EAM (force field) run on 4H-gold(0001) slab, 16.7 Å thick layer finished: surface energy per unit area = 0.8 J m-2; vs measured: Au (fcc, Fm-3m): mean surface energy = 1.4 J/m²
HSEsol run on H2MnO2 (C2/m) finished: theoretical largest spacing between adjacent energy levels near the Fermi level = 3.018 eV, theoretical electronic gap between occupied and empty levels = 3.018 eV, largest single-site spin moment (m_max) = 4.585 μB; vs measured: H2MnO2 (P-3m1): ordered moment = 4.95 μB (for Mn, at a low temperature)
PBE+D3(BJ) run on Re3MoS3Se2Te3 (Cm) finished: average distance from Mo to its 6 nearest neighbors = 2.517 Å, average distance from Re to its 6 nearest neighbors = 2.572 Å
PBE run on ordered HgSe0.4Te0.6 (Imm2) (remark: doubtful) finished: G_H = 13.08 GPa, modulus of elasticity (Hill average) = 35.07 GPa, Poisson's ratio (Voigt–Reuss–Hill average) = 0.341, polycrystalline longitudinal sound velocity = 2.695 km/s, v_t (polycrystal) = 1.324 km/s, Θ_D (elastic) = 136.1 K
PBEsol run on hexagonal yttrium oxide(11-20) slab (P-3m1), 5.5 Å thick layer finished: theoretical band gap = 2.2 eV; vs measured: bulk Y2O3 (Ia-3): band gap = 5.6 eV (approximate)
LDA run on Hf3S5Te (R3) finished: theoretical lowest direct band-gap energy E_dir = 1.013 eV
PBE run on LiC (Immm), neutral vacant lithium site (Vac_Li), simulation box of 32 atoms finished: net spin magnetic moment per cell = 0.999 μB, largest single-site spin moment (m_max) = 0.079 μB
PBE run on Mo6InAs (Pm-3), neutral interstitial hydrogen atom (H_i), simulation box of 32 atoms finished: maximum host-atom displacement Δr_max = 0.104 Å
PBEsol+D3(BJ) run on LiAgIn2Te4 (I-4) finished: theoretical largest spacing between adjacent energy levels near the Fermi level = 0.812 eV, theoretical electronic gap between occupied and empty levels = 0.812 eV
PBE run on Pb3Hf3N8 (Imm2) finished: lattice parameter a = 6.583 Å, lattice parameter b = 6.585 Å, cell length c = 9.531 Å
r2SCAN run on ordered Sn0.125Si0.875 (P-43m) finished: lattice parameter a = 5.577 Å
PBE run on rhodium trifluoride (R-3c), oxygen on the fluorine site (O_F), 16.7% O doping finished: net spin magnetic moment per cell = 1 μB, largest single-site spin moment (m_max) = 0.357 μB
PBE run on WSiC2 (R3m), (11-20) surface, 6.2 Å film (remark: doubtful: the gap is so narrow that the bands may be crossed or inverted) finished: theoretical lowest direct band-gap energy E_dir = 0.321 eV
MACE-MPA-0 (machine-learned potential) run on GeSi2 (P1), gallium on the silicon site (Ga_Si) (site 4 of 8), substituted fraction x = 1/16 finished: energy of substitution = 0.2 eV
PBE+D3(BJ) run on ordered As2Se0.5S2.5 (Cm) finished: formation energy from the elements = -0.2 eV per atom
BLYP run on CdInAlO4 (R3m) finished: theoretical lowest direct band-gap energy E_dir = 1.292 eV